First-principles data

In3AlB2N6 in P31m, trigonal was studied in r2SCAN meta-GGA (remark: doubtful: it includes the strain energy of another functional's geometry), where its energy of formation equals -0.2 eV/atom.
Within SevenNet-0 (machine-learned potential), scandium indium aluminum oxide (Sc2InAlO6) in R3, rhombohedral is found to have an energy of formation of -2.9 eV/atom.
molybdenum chromium nitride (Mo2CrN3) in P-6m2, hexagonal was studied in DFT (PBEsol), where its energy of formation equals -0.6 eV/atom.
Within MACE-MPA-0 (machine-learned potential), C14 ZrMn2 in P63/mmc, hexagonal is found to have an energy of formation of -0.2 eV/atom. Measurements on ZrMn2 (P63/mmc) find a formation enthalpy of -66.6 kJ/mol (high-temperature drop calorimetry).